DFT results

1. GdLaRu₄Si₄ (No. 65): r2SCAN meta-GGA total magnetic moment per atom 0.7 μ_B/atom
2. Ta7Ni6C8 (P6/m): GGA-PBE total magnetic moment per atom 0.0 μ_B/atom
3. L10 PdFe (No. 123), spins alternating (110) planes: GGA-PBE total magnetic moment per atom 0.0 μ_B/atom [lab value: Fe0.5Pd0.5 (alloy, Fm-3m): saturation moment per atom = 1.586 μB]
4. WMo₂ReS₈ (No. 156), +1% biaxial strain in the (0001) plane, other dimensions held: GGA-PBE total magnetic moment per atom 0.0 μ_B/atom
5. La₂FeAlO₆ (No. 123): r2SCAN meta-GGA total magnetic moment per atom 0.5 μ_B/atom
6. RuFe₂Pd (No. 123): r²SCAN+rVV10 (remark: doubtful) total magnetic moment per atom 0.0 μ_B/atom
7. MnAg (No. 166): GGA-PBEsol (remark: not the ground state) total magnetic moment per atom 1.9 μ_B/atom
8. Mn₃Fe₃Sn₂ (No. 187), -3% biaxial strain in the (0001) plane: AM05 total magnetic moment per atom 1.5 μ_B/atom
9. SnReSe₄ (No. 10): DFT-LDA total magnetic moment per atom 0.0 μ_B/atom
10. CsCl-type PtMn: GGA-PBE (remark: not the ground state) total magnetic moment per atom 2.2 μ_B/atom
11. FeCo₂Pd (No. 123): DFT-LDA total magnetic moment per atom 1.6 μ_B/atom
12. CoCuNi (No. 156), on the lattice of CoPdNi: PW91 total magnetic moment per atom 0.8 μ_B/atom
13. CrVS₄ (No. 187), +1.5% biaxial strain in the (0001) plane: PBE+D3(BJ) total magnetic moment per atom 0.1 μ_B/atom
14. MoCo₂Al (No. 225), +1.5% uniaxial strain along [001]: r2SCAN meta-GGA total magnetic moment per atom 0.7 μ_B/atom
15. Nb₂WVO₈ (No. 12), +1.6% biaxial strain in the (100) plane: revPBE (remark: not the ground state) total magnetic moment per atom 0.2 μ_B/atom
16. Sc₂MnSe₄ (No. 227): DFT-LDA total magnetic moment per atom 0.7 μ_B/atom [lab value: saturation moment per atom = 0.6786 μB (single crystal, in a saturating field, 0.5 K, pulsed-field magnetization to 23 T)]
17. FeIr₂Sn₃ (No. 65), on the lattice of FeCo2Sn3: GGA-PBEsol total magnetic moment per atom 0.3 μ_B/atom
18. Li6CoCl8 (Fm-3m), -0.8% biaxial strain in the (111) plane: DFT-LDA total magnetic moment per atom 0.2 μ_B/atom
19. Li2ZnFeF7 (Ima2): PBE+U total magnetic moment per atom 0.0 μ_B/atom
20. AgMnZrO4 (Imma): PBE+U total magnetic moment per atom 0.0 μ_B/atom
21. YbMn₂Sb₂ (No. 164), -2% biaxial strain in the (0001) plane: r²SCAN+rVV10 (remark: 4f moments left out) total magnetic moment per atom 0.0 μ_B/atom
22. CdCl2-type NiCl₂, -1.5% biaxial strain in the (0001) plane: B3LYP total magnetic moment per atom 0.7 μ_B/atom
23. MgAgNiF₆ (No. 163): PBE+U total magnetic moment per atom 0.3 μ_B/atom
24. K₂MnFeF₆ (No. 11): PBE+U total magnetic moment per atom 0.0 μ_B/atom